Computed values

Bi₂S₃ (R-3c) by r2SCAN+rVV10 -> mean atomic volume 27.4 A^3/atom; vs experimental value: Bi2S3 (Pnma): volume = 25.36 Å³/atom (diffraction)
Cs2KCoI6 (Fm-3m) by r2SCAN meta-GGA -> total magnetic moment per atom 0.00 μ_B/atom
alpha-Li₂O, metal: Li by r2SCAN meta-GGA -> reduction potential vs. Li 0.00 V, Li capacity of the first reduction step 0 mAh/g, oxidation potential vs. Li metal 2.89 V, theoretical Li capacity of the first oxidation plateau 897 mAh/g
Sc₃Bi (Pm-3m) by r2SCAN meta-GGA -> K0 65 GPa
Mg2Pd4AlSb (P4/mmm) by r2SCAN meta-GGA -> calculated electronic band gap 0.00 eV
Li2PdCl4 (Cmce) by HSE06 hybrid DFT -> formation enthalpy -1.38 eV atom⁻¹
K₂MnTiCl₆ (Pmc2₁) by r2SCAN+U -> calculated direct gap Eg^dir 2.24 eV
CsCr₂F₅ (C2/m) by r2SCAN+U -> total magnetic moment per atom 0.50 μ_B/atom
CaMn₂O₄ (Fddd) by HSE06 hybrid DFT -> formation enthalpy -2.27 eV atom⁻¹
EuAsO₂I (Cmcm) by r2SCAN meta-GGA -> calculated electronic band gap 0.36 eV
Cs₂HgZnF₆ (P-6m2) by r2SCAN+rVV10 -> mean atomic volume 17.6 A^3/atom
CuFeF5 (C2/m) by r2SCAN+U -> maximum on-site magnetic moment 4.06 Bohr magnetons, magnetisation μ0M 0.00 T, energetic preference for ferromagnetism over the lowest-lying alternative ordering -86.9 meV per magnetic atom
PtBe₂ (Cmcm) by r2SCAN meta-GGA -> calculated electronic band gap 0.00 eV
rhombohedral YOCl by r2SCAN+rVV10 -> mean atomic volume 19.2 A^3/atom; vs experimental value: YOCl (P4/nmm): volume = 16.75 Å³/atom (diffraction)
Ni3PdZn2B2 (Cm), no spin by r2SCAN meta-GGA -> shear modulus 70 GPa, elastic modulus (E) 188 GPa
Lu₂MnCrO₇ (C2) by r2SCAN+U -> total magnetic moment per atom 0.45 μ_B/atom
Mg₂PtSi (P6₃/mmc) by r2SCAN meta-GGA -> total magnetic moment per atom 0.00 μ_B/atom
TlAgF₃ (I4/mcm) by r2SCAN meta-GGA -> calculated electronic band gap 0.00 eV
Zr₃Tl (Pm-3m) by r2SCAN meta-GGA -> total magnetic moment per atom 0.00 μ_B/atom
Fe2(SO4)3 (R-3) by r2SCAN+U -> ρ_calc 3.02 g/cm³, formation energy with respect to competing phases -156 meV/atom; vs experimental value: density = 3.1 g/cm³ (rhombohedral, 298 K)
Li₂Mn₃Te₄ (C2/m) by r2SCAN+rVV10 -> formation enthalpy -0.73 eV atom⁻¹
NaTlZn2S4 (R-3m) by r2SCAN meta-GGA -> mean atomic volume 21.0 A^3/atom
CsBaTa₂S₆ (P2₁/m) by r2SCAN meta-GGA -> formation enthalpy -1.59 eV atom⁻¹
CsLaS₂ (P-3m1) by r2SCAN+rVV10 -> mean atomic volume 32.5 A^3/atom
LaY2Pd (Pnma) by DFT (PBE) -> mean atomic volume 29.5 A^3/atom
Tl₂MnI₆ (P4/mnc) by r2SCAN+U -> mean atomic volume 38.0 A^3/atom
CuMn₂O₄ (Imma) by r2SCAN meta-GGA -> magnitude of the spin polarization at the Fermi level 100 %
CuMnF₄ (C2/m), element: Mn by PBEsol+U+V (U and V by linear response) -> maximum atomic moment m_max within PBEsol+U+V 4.14 Bohr magnetons
BaMn₂O₃ (Immm) by r2SCAN meta-GGA -> ρ_calc 5.85 g/cm³, formation energy with respect to competing phases 9 meV/atom, E_coh 5.08 eV atom⁻¹
CuSb (P6₃/mmc) by r2SCAN+rVV10 -> calculated electronic band gap 0.00 eV
SrAcCuH₆ (Cm) by DD-r2SCANH with spin-orbit coupling -> calculated electronic band gap 1.75 eV
Zn3BeSe4 (P-43m) by HSE06 hybrid DFT -> mean atomic volume 21.5 A^3/atom